Computed values

AgScSrTe3 (space group C2/m); r2SCAN; polycrystalline longitudinal elastic wave velocity v_l 3.585 km s⁻¹; S-wave velocity of the polycrystalline material 1.949 km s⁻¹; elastic-constant Debye temperature T_D 207.7 K
Au2AgSb (space group Pmmm); PBEsol (remark: doubtful); Fermi-surface average of v_F 10.26 10⁵ m/s
RhCo2Fe (space group Pmm2); PBEsol (remark: not the ground state); E_form 0.06 eV atom⁻¹
BiSn3Rh6Sr (space group P-6m2); r2SCAN-L; near-Fermi-level density of states (DOS, window half-width ≈ 0.4 eV) 0.484 states/eV per atom
RuCrMo2N4 (space group P3m1); PBEsol; near-Fermi-level density of states (DOS, window half-width ≈ 0.2 eV) 0.607 states/eV per atom
Al2Rh3Mo (space group P4/mmm); r2SCAN; average volume per atom 13.6 Å³/atom
C8H6Br4 (space group P-1), at 2 GPa; HSE06+D3; average volume per atom 13.3 Å³/atom; vs experiment: C8H6Br4 (P-1) at ambient pressure: volume 14.70 Å³/atom (100 K, diffraction)
ZnGaAlS4 (space group I-4); PBEsol; theoretical minimum direct band gap 2.819 eV